Simulation summary

formula & symmetry & system & method & remark & V/N [Å3/atom] & observed \\
\hline
NbW3S2Se6 & P-6m2 & - & rev-vdW-DF2 & - & 20 & - \\
barium copper oxide Ba$_{6}$Cu$_{5}$O$_{15}$ & R32 & - & r²SCAN & - & 14 & - \\
La4Pb3 & R-3 & - & optB88-vdW & - & 35 & La4Pb3 (I-43d): volume = 33.81 Å³/atom (diffraction) \\
Hf2Si & I4/mcm & +1.5% uniaxial strain along [100] & PBEsol & - & 18 & - \\
GeBr$_{4}$ & I$\bar{4}$2m & at p = 6 GPa & r²SCAN+D3(BJ) & - & 26 & GeBr4 (P21/c) at ambient pressure: volume = 34.68 Å³/atom (93 K, diffraction) \\
NSe$_{2}$ & Im$\bar{3}$ & - & rev-vdW-DF2 & - & 23 & - \\
InGaMgO4 & R3m & -1.6% biaxial strain in the (0001) plane & PBEsol & - & 11 & - \\
In$_{5}$C$_{3}$N & P6$_{3}$mc & - & PBEsol & - & 17 & - \\
NaAu3ZrTe4 & P-42m & -1.2% biaxial strain in the (100) plane & PBEsol & - & 29 & - \\
ferroelectric LiTaO3 & R3c & +1% uniaxial strain along [1-100] & HSE06 & - & 11 & unstrained LiTaO3 (R3c): volume = 10.57 Å³/atom (293 K, diffraction) \\
Ta4ZrFe5 & P4/mmm & at 6 GPa & HSE06 & doubtful & 15 & - \\
Al$_{5}$InNP$_{3}$As$_{2}$ & Pm & - & PET-OMAD-S (machine-learned potential) & - & 20 & - \\
Ta5Cr2 & R-3m & -0.75% biaxial strain in the (0001) plane & optPBE-vdW & - & 16 & - \\
Ti$_{4}$GaC$_{2}$O & P$\bar{6}$m2 & - & r²SCAN & - & 12 & - \\
CsRbLi$_{2}$SnO$_{4}$ & P$\bar{1}$ & - & MACE-MPA-0+D3(BJ) (machine-learned potential) & - & 17 & - \\
InGa5B2P8 & R3m & +1.6% uniaxial strain along [0001] & PBEsol & - & 19 & - \\